Formula, Symmetry, System, Theory, Remark, Result, observed
Cd2SSe, #160, "(11-20) surface plane, d_slab = 8.6 Å", HSE06@PBE, -, calculated Eg (direct) 2.259 eV, -
Nb2CN, #44, "boron atom occupying a carbon lattice site (BC), x_B = 25%", r2SCAN, -, "near-Fermi-level density of states (DOS, window half-width ≈ 0.4 eV) 0.564 states/eV per atom", -
Al2NP, #166, -, PBEsol, -, "near-Fermi-level density of states (DOS, window half-width ≈ 0.2 eV) 0.206 states/eV per atom; Fermi velocity averaged over the Fermi surface 8.208 10⁵ m/s", -
InAlO3, #194, "(10-10) surface plane, d_slab = 8.5 Å", PBE, -, conduction band minimum below the vacuum level 4.40 eV, -
SiGe, #166, "(11-20) surface plane, H-passivated thin film, t = 4.0 Å", PBEsol, -, ionization potential 5.02 eV, -
spinel MgIn2O4, Fd-3m, -, AM05, -, B0 130 GPa, -
KO3Br, #160, "(11-20) surface plane, d_slab = 17.8 Å", PBEsol, -, ionization potential 6.42 eV, -
AlInN2, #31, -, PET-OMAD-S (machine-learned potential), -, volume 12.7 Å³ per atom, -
Al3P2As, #8, -, PBE, -, ΔEf -0.61 eV per atom, -
Ga2AsN, #115, -, optB88-vdW, -, volume 17.5 Å³ per atom, -
NbTaLa2O8, #3, "neutral lanthanum vacancy (VLa) (site 2 of 2), 24 atoms/cell", PBEsol, -, total magnetic moment per cell 3 Bohr magnetons; highest spin moment of any atom 0.439 Bohr magnetons, -
Al2GaInO6, #146, "neutral gallium vacancy (VGa), 40-atom cell, μi = μi(pure element)", MACE-MPA-0 (machine-learned potential), -, formation enthalpy 7.73 eV, -
scandium aluminate (ScAlO3), #12, "(001) surface plane, d_slab = 11.5 Å", PBE, -, mean NN distance 1.826 Å; slab thickness between the outermost nuclei 10.35 Å; shortest interatomic distance 1.751 Å, -
B2 ZnTi, #221, "neutral zinc antisite on the titanium site (ZnTi), 32 atoms/cell", r2SCAN, -, average outward breathing displacement of the defect's nearest neighbours -0.041 Å; largest host-atom relaxation distance 0.041 Å, -
Ga2TeSe, #186, "two-dimensional (2D) nanosheet, 2-layer slab", HSE06@PBE, doubtful, conduction band minimum below the vacuum level 3.58 eV, -
Cs2Se3, #36, -, PBE, -, volume 40.4 Å³ per atom, volume = 37.86 Å³/atom (diffraction)
niobium dioxide (NbO2), -, "neutral niobium vacancy (VNb) in a sheet, supercell of 36 atoms at an in-plane biaxial strain of +1%", PBE, doubtful, E_vac − EF 6.65 eV, -
B2CSe, -, two-dimensional (2D) nanosheet, r2SCAN+rVV10, -, CBM effective mass 0.42 m₀, -
Bi2Te2Se, #166, "two-dimensional (2D) nanosheet, thickness 1 layer", SevenNet-l3i5+D3(BJ) (machine-learned potential), -, ΔEf -0.24 eV per atom, -
orthorhombic copper germanium selenide, -, -, r2SCAN, doubtful: it includes the strain energy of another functional's geometry, ΔEf -0.30 eV per atom, "formation enthalpy = -174.5 kJ/mol (298 K, EMF)"
Mo4SeTe7, #156, "tungsten atom occupying a molybdenum lattice site (WMo) (site 4 of 4), substituted fraction x = 1/12", HSE06@PBE, -, calculated maximum bandgap in the neighbourhood of the Fermi energy 0.936 eV; calculated energy gap between occupied and unoccupied states 0.936 eV, -
HfSi2C3, #36, "(110) surface plane, d_slab = 5.0 Å", PET-OMat-S+D3(BJ) (machine-learned potential), -, surface energy σ 2.33 J/m^2, -
TaTiC2, #166, "(10-10) surface plane, d_slab = 4.5 Å", LDA, doubtful: it includes the strain energy of another functional's geometry, surface energy σ 4.78 J/m^2, -
face-centered cubic titanium, -, "neutral vacancy (VTi), 27 atoms/cell", LDA, -, "near-Fermi-level density of states (DOS, window half-width ≈ 0.4 eV) 1.583 states/eV per atom", -